Calculated properties

CuMnF₄ in Pmc2₁, no. 26; r²SCAN+U; volume 13 Å³/atom
nitratine (sodium nitrate); r²SCAN0; volume 12 Å³/atom; vs lab value: volume 12.28 Å³/atom (diffraction)
RbFe(CO₃)₂ in R3̄, no. 148; r²SCAN; volume 13 Å³/atom
K2NiF4-type strontium orthotitanate; r²SCAN+rVV10; volume 13 Å³/atom; vs lab value: volume 13.58 Å³/atom (diffraction)
Zr3Rh3Sn2Bi in Imm2; r²SCAN; volume 21 Å³/atom
CoMnSe₂ in Pna2₁, no. 33; r²SCAN; volume 23 Å³/atom
LiGdTl in P6₃/mmc, no. 194; PBE; volume 25 Å³/atom
KNiAlF₆ in C2/m, no. 12; r²SCAN+rVV10; volume 13 Å³/atom